At the HSE06@PBE level, GeSi2O6 (C222) (-0.75% uniaxial strain along [001]) shows a calculated band gap of 6.6 eV. According to SCAN, bismuth oxyselenide (I4/mmm) has a calculated smallest direct gap of 1.751 eV. At the PBE+D3(BJ) level, AlB5N3P3 (Amm2) (under an applied pressure of 3 GPa) shows a longest distance from P to its first shell of neighbours of 1.897 Å and a change in volume of -5.861 %. According to GGA-PBEsol, HfVN2 (hafnium vanadium nitride) (P4/mmm) (magnetic moments reversed on every other (100) plane) has a volume of 10 Å³ per atom. At the PBE+D3(BJ) level, ZnO (P4/nmm) shows a formation energy of -1.0 eV per atom. When ZnO (wurtzite, P63mc) is measured, the formation enthalpy is -350 kJ/mol, or -1.81 eV/atom (300 K). According to GGA-PBE, TiHfCN (P4/mmm) (uniaxial [001] strain of -0.8%) has a density of states within about 0.2 eV of the Fermi level of 0.307 states/eV per atom, a mean Fermi velocity of 6.416 10⁵ m/s, an energy relative to the unstrained cell of 1.269 meV/atom and a uniaxial stress, positive in tension of -4.583 GPa. At the MACE-MPA-0 (machine-learned potential) level, FeO (Fm-3m) (+2.4% biaxial strain in the (111) plane) shows a volume of 11 Å³ per atom. Measurements on unstrained FeO (Fm-3m) find a volume of 10.12 Å³/atom (298 K, diffraction). At the GGA-PBEsol level, corundum-type manganic oxide (remark: not the ground state) shows a calculated band gap of 0.0 eV. In experiments on Mn2O3 (ζ, perovskite, P-1), the band gap is 0.45 eV (direct). According to PBE+D3(BJ), VNbSe4 (vanadium niobium selenide) (P-6m2) (+1.6% (0001) biaxial strain, out-of-plane dimension fixed) has a net magnetic moment of 0.2 μB per atom. At the GGA-PBEsol level, VNbS4 (Cmmm) (at 4 GPa) shows a volume of 18 Å³ per atom. At the GGA-PBEsol level, GaAlNAs (P3m1) (+1.6% (0001) biaxial strain, out-of-plane dimension fixed) shows a mean distance to the nearest neighbour of 2.099 Å, a shortest distance from Ga to its first shell of neighbours of 1.976 Å and a longest distance from Ga to its first shell of neighbours of 1.976 Å. At the GGA-PBEsol level, cubic caesium calcium chloride shows a calculated band gap of 5.4 eV. According to DFT-LDA, Nb2MnFe (P4/mmm) (remark: doubtful: it includes the strain energy of another functional's geometry) has a formation energy of -0.1 eV per atom. According to GGA-PBEsol, ordered PbHf0.5Zr0.5O3 (I4mm) (+2% (110) biaxial strain) has a mean electron effective mass of 0.33 electron masses. At the PBE+D3(BJ) level, ordered GaSe0.25S0.75 (P3m1) (-2.4% (0001) biaxial strain) shows a volume of 21 Å³ per atom. According to BLYP, intermetallic Co6PtNi (P-6m2) (uniaxial [11-20] strain of +1%) has a density of states within about 0.2 eV of the Fermi level of 0.693 states/eV per atom, a spin polarisation near the Fermi level of -52.79 % and a largest spin moment on one atom of 1.660 μB.